PET-MAD-S 1.6+D3(BJ) (machine-learned potential) run on indium monoantimonide-I finished: V/N = 34.4 A^3/atom [experiment: volume 33.85 Å³/atom (diffraction)]
LDA run on ordered W0.5Mo0.5Se2 (P21/m, #11) finished: V/N = 20.1 A^3/atom